Calculations on Ba₂AlO₃Br (P4/nmm) with optB88-vdW (remark: doubtful: it includes the strain energy of another functional's geometry) yield a formation energy per atom of -3.11 eV/atom.
With GGA-PBEsol, we obtain for Ru₂Co₃Ni (Pm) a density of states N(E) averaged over approximately E_F ± 0.4 eV of 1.285 states/eV per atom, a spin polarization near the Fermi level of -11.49 % and a largest single-site spin moment (m_max) of 1.619 μB.
Calculations on AgSmO2 (R-3m) with MACE-MPA-0 (machine-learned potential) yield a formation energy per atom of -2.17 eV/atom.
With PBEsol+DMFT, we obtain for Ta₂Cr (I4/mmm) a maximum PM-phase persistent d-shell moment of 0.317 μB, a largest unscreened (instantaneous) d-shell local moment of 1.870 μB and a quasi-particle mass in units of the bare band mass of 1.175.
With GGA-PBEsol, we obtain for bornhardtite (tricobalt tetraselenide) a formation energy per atom of -0.34 eV/atom. As measured, Co0.75Se (alloy, γ) has a formation enthalpy of -54.5 kJ/mol (298.15 K, recalculated from 700 K with estimated heat capacity, electrochemical cell EMF).
With TASK, we obtain for As₄SiS₈ (F4̄3m) (under 4.5 GPa) an onset of the high-absorption region (α ≥ 10/μm) of 2.441 eV, a R(589 nm) of 34.62 %, a 589 nm refractive index of 3.859, an Im(ñ) at 589 nm of 0.001, a 193 nm refractive index of 1.524 and an Im(ñ) at 193 nm of 2.280.
Calculations on CaTl2Se2O8 (R-3m) with HSE yield a mass density of 5.603 g/cm³, an average nearest-neighbor distance of 1.835 Å, a lattice parameter along the a axis of 5.733 Å, a unit cell dimension c of 22.95 Å and a ⟨d_NN⟩ (Ca site, 6-fold coordination) of 2.487 Å.
Calculations on sodium disulfide (Cmce) with WC (remark: doubtful) yield a harmonic mean of the directional hole effective masses of 1.478 m_0.
Calculations on Cu₆Fe₂SnS₈ (P4̄m2) with GGA-PBEsol (remark: not the ground state) yield a mean atomic volume of 17.1 Å3/atom. As measured, Cu6Fe2SnS8 (P-4m2) has a volume of 18.22 Å³/atom (diffraction).
With MACE-MPA-0 (machine-learned potential), we obtain for lead metatantalate (P4/mmm) a polycrystalline shear modulus in the Voigt-Reuss-Hill approximation of 83.40 GPa, a VRH Young's modulus of 218.8 GPa, a C11 of 368.4 GPa, a C12 of 84.93 GPa, a C13 of 125.0 GPa and a C33 of 335.9 GPa.
Calculations on BaSrPdAg₃Ga₄ (I2₁2₁2₁) (uniaxial strain ε = +3% along [001]) with HSE yield a mean atomic volume of 22.7 Å3/atom.
With DFT-LDA, we obtain for Mg₃LiAg₂ (P4/mmm) a density of states N(E) averaged over approximately E_F ± 0.2 eV of 0.324 states/eV per atom.
Calculations on AgBiTe (C2/c) with HSE yield a calculated min. direct gap of 0.714 eV.
Calculations on Pb4SSeTe2 (P4/mmm) with SevenNet-l3i5 (machine-learned potential) yield a lowest zone-centre optic mode frequency (negative when imaginary) of -87.73 cm⁻¹.
With MACE-MPA-0 (machine-learned potential), we obtain for NbPt₆Sn (P4/mmm) a mean atomic volume of 16.4 Å3/atom.
Calculations on L10 AuCu with vdW-DF3-opt2 yield a density of states N(E) averaged over approximately E_F ± 0.2 eV of 0.303 states/eV per atom.